Computed values

tetragonal HfTaNb2C4 (P4/mmm), Zr_{Ta} defect, 1 in 4
functional: PBEsol
substitution energy: -0.6 eV

rhombohedral SnGe4STe4 (R3m)
functional: r2SCAN+rVV10
computed widest gap near the Fermi level: 0.616 eV
computed gap between filled and empty levels: 0.616 eV

rock salt LiCl (110), 3.6 Å film
functional: GLLB-SC
computed smallest direct gap: 10.44 eV
lab value: bulk LiCl (Fm-3m): band gap 9.4 eV

orthorhombic Fe3NiAsP (Pmn21)
functional: PBEsol
density: 8.163 g/cm³
mean distance to the nearest neighbour: 2.224 Å
lattice constant a: 3.560 Å
lattice constant b: 5.720 Å
lattice constant c: 6.636 Å
mean distance from P to its 9 nearest neighbours: 2.327 Å

hexagonal MoP (11-20) (P-6m2), 6.5 Å film
functional: PBE
surface energy: 2.3 J/m2

tetragonal Ti5NbRu6 (I4/mmm)
functional: PBEsol
remark: doubtful
density of states within about 0.4 eV of the Fermi level: 0.533 states/eV per atom

rhombohedral MoAsF (R3m)
functional: PET-MAD-S 1.6+D3(BJ) (machine-learned potential)
energy of formation: -1.0 eV/atom

rutile SnO2 (001) (P42/mnm), 4.9 Å film
functional: HSE06@PBE
computed smallest direct gap: 2.100 eV
lab value: bulk SnO2 (rutile, P42/mnm): band gap 3.5 eV

orthorhombic Na2ZnSe2 (Ibam), N_{Se} defect, 12.5% N
functional: r²SCAN
remark: doubtful
computed widest gap near the Fermi level: 1.042 eV
lab value: undoped Na2ZnSe2 (Ibam): band gap 2.9 eV (powder, diffuse reflectance)

PdSe2 (Pa-3), (001) surface, 12.4 Å film
functional: PBEsol
remark: doubtful: it includes the strain energy of another functional's geometry
surface energy: 0.5 J/m2

monoclinic Sn2Ge3Se2Te3 (Cm)
functional: HSE06
remark: doubtful: the step to a band edge, which was taken from another method's bands, may not hold here
computed band gap: 0.0 eV

monoclinic TiWNi4 (100) (C2/m), 11.6 Å film
functional: revPBE
remark: doubtful: it includes the strain energy of another functional's geometry
surface energy: 2.6 J/m2